| crystal | space group | system | method | average volume per atom [Å³/atom] | experiment |
|---|---|---|---|---|---|
| ZrO(C2O4) | Pnma | - | r2SCAN+rVV10 | 10.1 | - |
| NiIn$_2$Sb$_3$ | P2, monoclinic | - | r2SCAN+rVV10 | 28.6 | - |
| ScAlTiO$_5$ | P4/nmm, tetragonal | - | r2SCAN | 11.9 | - |
| CaRu$_2$O$_5$ | Cmc2$_1$, orthorhombic | - | r2SCAN | 10.6 | - |
| TiCu$_3$P$_2$ | P-3m1, trigonal | - | r2SCAN+rVV10 | 13.7 | - |
| Cs$_3$PrN$_2$ | P-42$_1$m, tetragonal | - | r2SCAN | 60.8 | - |
| Ga$_2$HfTe$_5$ | Cmcm, orthorhombic | treated as non-magnetic | r2SCAN+rVV10 | 34.1 | - |
| LaTh$_2$Mn$_3$C$_6$ | Amm2, orthorhombic | - | r2SCAN | 14.3 | - |
| Ba$_6$Ni$_3$ScHfRuO$_{18}$ | R3m, rhombohedral | - | r2SCAN+U | 13.2 | - |
| LaCu$_2$Au$_4$ | P2$_1$2$_1$2$_1$, orthorhombic | - | r2SCAN | 18.4 | - |
| ZrRu$_2$O$_5$ | Cmcm, orthorhombic | - | r2SCAN | 12.4 | - |
| YNb$_3$O$_6$ | P-62m, hexagonal | - | r2SCAN | 12.8 | - |
| MgFeSb$_4$O$_{12}$ | Cmmm, orthorhombic | - | r2SCAN+U | 11.3 | - |
| Lu2NiO4 | P-1 | - | r2SCAN+U | 12.4 | - |
| Li$_2$Se | Pnma, orthorhombic | - | r2SCAN | 16.8 | Li2Se (Fm-3m): volume = 18.05 Å³/atom (diffraction) |
| YGeO$_3$ | C2/m, monoclinic | - | r2SCAN | 14.6 | - |